Computed values

Crystal	Symmetry	System	Theory	Remark	Result	expt.
CaAg3	P63/mmc, No. 194	-	r2SCAN	-	net magnetic moment μ 0.0 μ_B/atom	-
ordered Sc0.25Al0.75N	Amm2, No. 38	-	r2SCAN	-	static dielectric constant 9	Sc0.25Al0.75N (wurtzite, P63mc): static permittivity = 12.5 (film, along c, impedance spectroscopy)
CeTiN2	R-3m, No. 166	-	r2SCAN	-	volumetric mass density 7.39 g/cm^3; decomposition energy ΔE_d (compound minus competing phases) 106 meV/atom; crystal binding energy relative to isolated atoms 6.27 eV atom⁻¹; density of states at the Fermi energy 0.48 per eV per atom	-
(NO2)B2F7	C2	-	HSE06	-	computed energy gap 6.1 eV	-
HgGeSb2	I-42d	-	r2SCAN+rVV10	-	ΔE_f 0.1 eV atom⁻¹	-
Be6GeO8	P-42m	-	r2SCAN	-	volumetric mass density 3.62 g/cm^3; decomposition energy ΔE_d (compound minus competing phases) 64 meV/atom; crystal binding energy relative to isolated atoms 5.98 eV atom⁻¹	-
Ir3AlSi3	P41212	(110) surface	r2SCAN	perhaps lowered by a distortion	surface energy σ 2.0 J m⁻²	-
Mg7Si2B10	Pmn21, No. 31	-	r2SCAN	-	net magnetic moment μ 0.0 μ_B/atom	-
Ba3TeO6	I4/m	(130) surface	r2SCAN	-	surface energy σ 0.9 J m⁻²	-
MgSb2I2	R-3m, No. 166	-	HSE06+D3	-	computed E_g (direct) 1.94 eV; volumetric mass density 5.31 g/cm^3; decomposition energy ΔE_d (compound minus competing phases) 77 meV/atom	-
In2AsSe	P4/mmm, No. 123	-	r2SCAN	-	r2SCAN resistivity of a square wire of width 8 nm at room temperature, including any spin-orbit correction 23.0 μΩ-cm; electron transport relaxation time τ_tr at room temperature (Drude model, r2SCAN, incl. any SOC correction) 9.4 fs; phonon-limited resistivity at 77 K from the Ziman formula (r2SCAN, including any spin-orbit correction) 2.61 μΩ-cm; ω_p (r2SCAN + SOC correction, if any) 6.04 eV; d ln ρ_e-ph/dT at room temperature (r2SCAN, SOC-corrected where applicable) 0.350 % per K; resistivity anisotropy ρ_max/ρ_min (r2SCAN, with any spin-orbit correction) 1.12	-
Heusler Pd2HfAl	Fm-3m	-	r2SCAN	-	ΔE_f -0.8 eV atom⁻¹	-
CaYSe2	P4/mmm, No. 123	-	r2SCAN	-	cell volume per atom 25 Å^3/atom	-
LiCuO2	C2/m	temperature: 300	r2SCAN+U	-	lattice thermal conductivity along the most conductive direction at room temperature (BTE, r2SCAN+U) 33.05 W/m-K; average lattice thermal conductivity of the isotopically pure crystal at room temperature (BTE, r2SCAN+U) 15.61 W/m-K; relative weight of four-phonon processes in the scattering of heat-conducting phonons at room temperature (r2SCAN+U Boltzmann transport) 15.4 %; phonon mean free path at 50% cumulative lattice thermal conductivity at room temperature (BTE, r2SCAN+U) 15.9 nm; κ_ph,a (300 K, r2SCAN+U BTE) 6.09 W/m-K; lattice thermal conductivity along the b axis at room temperature (BTE, r2SCAN+U) 33.05 W/m-K	-
CaNbN2	R-3m, No. 166	-	r2SCAN, from the Fermi surface	-	mean intraband plasma frequency 4.98 eV	-
FeHfTe	F-43m, No. 216	-	r2SCAN	-	volumetric mass density 11.03 g/cm^3; decomposition energy ΔE_d (compound minus competing phases) 282 meV/atom; crystal binding energy relative to isolated atoms 4.77 eV atom⁻¹	-
CaNiSn3	I4mm, No. 107	-	r2SCAN	-	compression modulus 67 GPa	-
O3-NaTiO2	R-3m	(10-14) surface	r2SCAN	-	surface energy σ 0.8 J m⁻²	-
Bi2Sb2TeSe5S2	Cm, No. 8	-	r2SCAN+rVV10	-	cell volume per atom 28 Å^3/atom	-
BaZn3GeN4	Cm, No. 8	-	r2SCAN	-	compression modulus 124 GPa	-
LuAgMgTe3	P63mc, No. 186	temperature: 300	r2SCAN	-	κ_L,c(300 K) from DFT (r2SCAN) + phonon BTE 0.69 W/m-K	-
Bi2SF4(11-23) surface	R-3m, No. 166	-	r2SCAN+rVV10	-	surface energy σ 0.6 J m⁻²	-
ZrTi2GeN	Cmcm, No. 63	spin-orbit: if heavy	r2SCAN	-	r2SCAN resistivity of a square wire of width 8 nm at room temperature, including any spin-orbit correction 22.3 μΩ-cm	-
LaCI	C2/m, No. 12	-	r2SCAN	-	net magnetic moment μ 0.0 μ_B/atom	-
Ti7Pd9Sb9	C2	-	r2SCAN	-	computed energy gap 0.0 eV	-
K2GeO3 (potassium metagermanate)	Cmc21, No. 36	-	r2SCAN0	-	cell volume per atom 18 Å^3/atom	-
In5Te6	C2/m	-	the Boltzmann equation for a metal (on r2SCAN's electron-phonon coupling, with PBEsol's spin-orbit correction)	-	conduction-electron mean free path at room temperature calculated with r2SCAN plus any correction for spin-orbit interaction 8.0 nm; ρ_ph(300 K) from r2SCAN with any SOC correction 38.81 μΩ-cm; r2SCAN resistivity of a square wire of width 8 nm at room temperature, including any spin-orbit correction 68.5 μΩ-cm; electron transport relaxation time τ_tr at room temperature (Drude model, r2SCAN, incl. any SOC correction) 8.5 fs; resistivity anisotropy ρ_max/ρ_min 1.29; phonon-limited electrical resistivity at room temperature in the lowest-resistivity direction 33.62 μΩ-cm	-
WSeS (tungsten sulfide selenide)	Pnnm, No. 58	-	r2SCAN+D4	-	lattice thermal conductivity along the most conductive direction at room temperature (dispersion-corrected r2SCAN) 80.3 W/m-K	-
NH4AlGeO4	Cc, No. 9	-	r2SCAN	-	shear modulus μ 35 GPa; modulus of elasticity 88 GPa	-
LaOs3IrSb12(13-41) surface	R-3, No. 148	-	r2SCAN	-	E_vac − E_F 4.5 eV	-
Pb3Se2S	P-3m1, No. 164	-	Meep, on r2SCAN+rVV10 with the gap of HSE06	-	wire-grid polarizer extinction ratio at 365 nm 43.4 dB; WGP transmission T (λ = 365 nm) 65 %	-
ordered Sn0.125Ge0.25Si0.625	R-3m, No. 166	temperature: 300	HSE06	-	HSE06-BTE ratio of four-phonon to total scattering for heat-conducting modes at room temperature 9.5 %; thermal-conductivity-weighted median phonon mean free path at room temperature from HSE06 BTE calculations 122.1 nm	-